{"formula": "rhombohedral Bi2Se3", "sg": "R-3m", "case": "Gd substituting for Bi, 1 in 14", "experiment": "undoped Bi2Se3 (tetradymite, R-3m): band gap 0.27 eV (298 K)", "xc": "HSE06+D3(BJ)", "calculated widest gap near the Fermi level [eV]": 1.028, "calculated gap between filled and empty levels [eV]": 1.028, "net spin moment of the cell [μB]": 7, "largest spin moment on one atom [μB]": 6.882}
{"formula": "InNbO4", "sg": "C2/m", "case": "Lu substituting for In, substitution level 1/6", "xc": "DD-r2SCANH", "calculated widest gap near the Fermi level [eV]": 6.042, "calculated gap between filled and empty levels [eV]": 6.042}
{"formula": "hübnerite (MnWO4)", "case": "neutral O vacancy (next to 1 Mn and 2 W), 24 atoms per supercell", "xc": "HSEsol", "calculated widest gap near the Fermi level [eV]": 1.586, "calculated gap between filled and empty levels [eV]": 1.586, "net spin moment of the cell [μB]": 20, "largest spin moment on one atom [μB]": 4.550}
{"formula": "ThFeH6", "sg": "R-3m", "case": "neutral Th vacancy, 32-atom cell", "xc": "DD-r2SCANH", "calculated widest gap near the Fermi level [eV]": 2.004, "calculated gap between filled and empty levels [eV]": 2.004}
{"formula": "Ge8SSe3Te4", "sg": "Pm", "xc": "r²SCAN", "calculated widest gap near the Fermi level [eV]": 0.647, "calculated gap between filled and empty levels [eV]": 0.647}
{"formula": "RbEuAsS3", "sg": "P21/c", "experiment": "band gap 2.0 eV", "xc": "HISS", "calculated widest gap near the Fermi level [eV]": 2.521, "calculated gap between filled and empty levels [eV]": 2.521, "largest spin moment on one atom [μB]": 6.922}
{"formula": "In8TeS2Se5", "case": "neutral Se-on-S antisite (site 2 of 2) in a sheet, 32 atoms per supercell", "xc": "HISS", "calculated widest gap near the Fermi level [eV]": 2.600, "calculated gap between filled and empty levels [eV]": 2.600}
{"formula": "Rb2CdSbH", "sg": "P21/m", "case": "Al substituting for Cd, 1 in 6", "xc": "r2SCAN0", "calculated widest gap near the Fermi level [eV]": 1.957, "calculated gap between filled and empty levels [eV]": 1.957, "net spin moment of the cell [μB]": 1, "largest spin moment on one atom [μB]": 0.048}
{"formula": "WMoS3Se", "sg": "P-1", "case": "Re substituting for Mo, 1 in 4", "xc": "r2SCAN+D3(BJ)", "calculated widest gap near the Fermi level [eV]": 0.478, "calculated gap between filled and empty levels [eV]": 0.000}
{"formula": "trirutile MgTa2O6", "experiment": "band gap 4.28 eV (absorption edge in optical transmission)", "xc": "HSE", "calculated widest gap near the Fermi level [eV]": 4.458, "calculated gap between filled and empty levels [eV]": 4.458}
{"formula": "Ga2BP3", "sg": "P3m1", "xc": "HSE", "calculated widest gap near the Fermi level [eV]": 1.646, "calculated gap between filled and empty levels [eV]": 1.646}
{"formula": "Y3BiO3", "sg": "P-1", "case": "Se substituting for O (site 3 of 3), substitution level 1/12", "xc": "DD-r2SCANH", "calculated widest gap near the Fermi level [eV]": 0.915, "calculated gap between filled and empty levels [eV]": 0.915}
{"formula": "SrCu2O4", "sg": "I41/a", "case": "S substituting for O, 1 in 16", "xc": "r2SCAN+rVV10", "calculated widest gap near the Fermi level [eV]": 0.647, "calculated gap between filled and empty levels [eV]": 0.647}
{"formula": "Sr2SnO4", "sg": "P4_2/ncm", "case": "Pd substituting for Sn, substitution level 1/4", "experiment": "undoped Sr2SnO4 (Cmce): optical gap 4.6 eV (roughly, at an unstated temperature, by optical absorption)", "xc": "HISS", "calculated widest gap near the Fermi level [eV]": 3.377, "calculated gap between filled and empty levels [eV]": 3.377}
{"formula": "ScAl4N5", "sg": "I-4m2", "experiment": "Al0.8Sc0.2N (alloy, P63mc): band gap 5.0 eV (film, absorption edge from spectroscopic ellipsometry)", "xc": "DD-PBE0", "calculated widest gap near the Fermi level [eV]": 4.273, "calculated gap between filled and empty levels [eV]": 4.273}
{"formula": "SiO2", "sg": "I-42d", "case": "Li substituting for Si, 6.25% Li-doped", "experiment": "undoped SiO2 (amorphous, fused silica): band gap 9.0 eV (298 K)", "xc": "LDA", "calculated widest gap near the Fermi level [eV]": 5.373, "calculated gap between filled and empty levels [eV]": 0.000}